Q: What does DD-RSH-CAM+SOC give for ottemannite tin sesquisulfide in #62 (-0.5% biaxial strain in the (001) plane)?
A: The computed smallest direct gap is 1.426 eV.

Task: estimate the r2SCAN result for Rb2NaTa3O9 in P-3m1 (on the lattice of K2NaTa3O9).
Answer: computed smallest direct gap 2.872 eV

Task: estimate the HSE06 result for Na2PdC2 in #164 (-3.6% uniaxial strain along [0001]).
Answer: computed smallest direct gap 1.483 eV, energy relative to the unstrained cell 28.47 meV/atom and uniaxial stress, positive in tension -14.72 GPa
Measurements on unstrained Na2PdC2 (P-3m1) find a smallest direct gap of 2.09 eV (powder, diffuse reflectance).

Q: What does DD-r²SCANH give for K2AcLaS4 in P2/m?
A: The computed smallest direct gap is 4.506 eV.

Task: estimate the GW (G₀W₀@HSE06) result for CuAu-ordered copper gallium diselenide.
Answer: computed smallest direct gap 0.955 eV
Experiment gives CuGaSe2 (I-42d) a band gap of 1.68 eV (bulk).

Q: What does SCAN0 give for CsTlIn2I4 in #10 (+1% uniaxial strain along [010], other dimensions held)?
A: The computed smallest direct gap is 3.596 eV.

Task: estimate the r2SCAN result for FrAlS2 in C2/c (on the lattice of FrGaS2).
Answer: computed smallest direct gap 3.726 eV

Task: estimate the DD-RSH-CAM result for Li7TaO6 in #146 (-0.75% biaxial strain in the (11-20) plane).
Answer: computed smallest direct gap 8.320 eV

Task: estimate the ωB97X result for Na2O (sodium oxide) in #136.
Answer: computed smallest direct gap 7.010 eV

Task: estimate the HSE06 result for Al5P2AsN2 in #119 (at 3 GPa).
Answer: computed smallest direct gap 2.491 eV

Task: estimate the PBEsol result for CdHgZn2Te4 in #111.
Answer: computed smallest direct gap 0.414 eV

Q: What does HSE06 give for NaN3 in R-3m?
A: The computed smallest direct gap is 5.900 eV.